{"compound": "germanium nitride", "space_group": "No. 220", "method": "PBEsol", "lowest zone-center optical phonon frequency (negative if imaginary) [1/cm]": 141.8, "direction-averaged optical dielectric constant": 5.747}
{"compound": "LiAgFeTe2", "space_group": "C2/m", "system": "at 6 GPa", "method": "LDA", "remark": "not the ground state", "magnetic moment [μ_B/atom]": 0.6}
{"compound": "Mn₃Co₆Zn₂Sb", "space_group": "No. 164", "method": "PBE", "magnetic moment [μ_B/atom]": 1.1}
{"compound": "SnSi₂", "space_group": "No. 119", "system": "-0.75% biaxial strain in the (001) plane", "method": "GFN1-xTB (tight binding)", "E_strain [meV/atom]": 0.826, "average in-plane stress (tensile positive) [GPa]": -0.710}
{"compound": "Bi2Te3-type indium(III) telluride", "method": "PBE+D3(BJ)", "atomic volume [Å^3/atom]": 30, "experiment": "In2Te3 (F-43m): volume 35.18 Å³/atom (diffraction)"}
{"compound": "Al2AsSb", "space_group": "P3m1", "system": "+1% biaxial strain in the (0001) plane", "method": "revPBE", "calculated band gap [eV]": 0.3}
{"compound": "Cu₂NiAl", "space_group": "No. 216", "method": "PBE", "remark": "without LO-TO splitting", "top zone-centre optical mode [1/cm]": 297}
{"compound": "SiAsI", "space_group": "P3m1", "method": "rev-vdW-DF2", "atomic volume [Å^3/atom]": 25}
{"compound": "LiInNCl", "space_group": "R3m", "method": "optB88-vdW", "remark": "doubtful", "orientationally averaged effective hole mass (harmonic average) [m_e]": 0.397}
{"compound": "lithium metathioborate", "space_group": "No. 160", "method": "PBE", "atomic volume [Å^3/atom]": 15}
{"compound": "ordered Ta₀.₇₅Nb₀.₂₅N", "space_group": "No. 5", "method": "r²SCAN", "atomic volume [Å^3/atom]": 11}
{"compound": "AsSbSeTe₂", "system": "2D form", "method": "PET-OMAD-S (machine-learned potential)", "remark": "without LO-TO splitting", "top zone-centre optical mode [1/cm]": 197}
{"compound": "SiGe3N4O2", "space_group": "P1", "system": "+1.6% uniaxial strain along [010], other dimensions held", "method": "PBE+D3(BJ)", "me* [m_e]": 0.38}
{"compound": "Zr₃Nb₃C₂N₄", "space_group": "No. 99", "system": "+3% biaxial strain in the (001) plane", "method": "PBE", "remark": "doubtful", "E_strain [meV/atom]": 38.33}
{"compound": "aluminum chloride", "space_group": "No. 12", "system": "at 2 GPa", "method": "PBE+D3(BJ)", "orientationally averaged effective hole mass (harmonic average) [m_e]": 1.381}
{"compound": "FePd3B4", "space_group": "Pm", "method": "PBEsol", "crystal density [g/cc]": 9.078, "mean NN distance [Å]": 1.996, "lattice parameter along the a axis [Å]": 4.190, "b lattice parameter [Å]": 3.077, "lattice parameter c [Å]": 6.168, "β (conventional cell) [degrees]": 105.8}